Computed values

- Ca<sub>2</sub>Ni<sub>7</sub>P<sub>4</sub> (Pmn2<sub>1</sub>): r2SCAN meta-GGA atomic volume 13.2 Å³ per atom; vs experimental value: volume = 13.61 Å³/atom (diffraction)
- defect chalcopyrite HgGa<sub>2</sub>Se<sub>4</sub>: r2SCAN meta-GGA atomic volume 26.1 Å³ per atom
- Ba4GeAs4 (P-43n): r2SCAN+rVV10 atomic volume 33.4 Å³ per atom; vs experimental value: volume = 33.56 Å³/atom (diffraction)
- InAl<sub>2</sub>As<sub>3</sub> (Cc): r2SCANh atomic volume 24.4 Å³ per atom
- YRhO<sub>3</sub> (Pnma): r2SCAN meta-GGA atomic volume 11.4 Å³ per atom
- Fe<sub>3</sub>Co<sub>2</sub> (R-3m): r2SCAN meta-GGA atomic volume 11.5 Å³ per atom
- Y<sub>4</sub>GeS<sub>3</sub> (Cmmm): r2SCAN meta-GGA atomic volume 22.3 Å³ per atom
- RuIr<sub>2</sub>Te<sub>6</sub> (C2/m): HSE06 hybrid DFT atomic volume 24.2 Å³ per atom
- Fe5Co (Cmmm): r2SCAN meta-GGA atomic volume 11.5 Å³ per atom
- K<sub>2</sub>PtC<sub>2</sub> (P-3m1): HSE06 hybrid DFT atomic volume 24.2 Å³ per atom
- Ag2MgGeO4 (Pc): r2SCAN meta-GGA atomic volume 13.8 Å³ per atom
- ThCoGe<sub>2</sub> (Cmcm): r2SCAN meta-GGA atomic volume 18.5 Å³ per atom
- MgGaAl (Pnma): r2SCAN meta-GGA atomic volume 18.3 Å³ per atom
- ZrSnO3 (R-3): r2SCAN+rVV10 atomic volume 17.2 Å³ per atom
- ScNiAl<sub>2</sub> (Cmcm): DFT (PBEsol) atomic volume 15.6 Å³ per atom
- Rh2InSi (Pmmn): r2SCAN meta-GGA atomic volume 16.4 Å³ per atom
- BaBi2Ta2O9 (I4/mmm): r2SCAN meta-GGA atomic volume 13.7 Å³ per atom; vs experimental value: volume = 14.09 Å³/atom (diffraction)
- NaCuO (I4/mmm): r2SCAN+U atomic volume 14.9 Å³ per atom; vs experimental value: volume = 15.27 Å³/atom (diffraction)
- HgCd<sub>2</sub>S<sub>3</sub> (Imm2): r2SCAN meta-GGA atomic volume 25.6 Å³ per atom
- GeTe (Pnma): r2SCAN+rVV10 atomic volume 28.3 Å³ per atom; vs experimental value: GeTe (Fm-3m): volume = 27.27 Å³/atom (diffraction)
- Ni<sub>7</sub>Ga (Fm-3m): r2SCAN meta-GGA atomic volume 10.8 Å³ per atom
- pseudowollastonite-type SrSiO<sub>3</sub>: r2SCAN meta-GGA atomic volume 14.9 Å³ per atom; vs experimental value: volume = 14.87 Å³/atom (293 K, diffraction)
- La<sub>2</sub>BC (C2/m): r2SCAN meta-GGA atomic volume 24.2 Å³ per atom
- Ti<sub>4</sub>ZnIn<sub>3</sub> (P4/mmm): DFT (PBEsol) atomic volume 17.5 Å³ per atom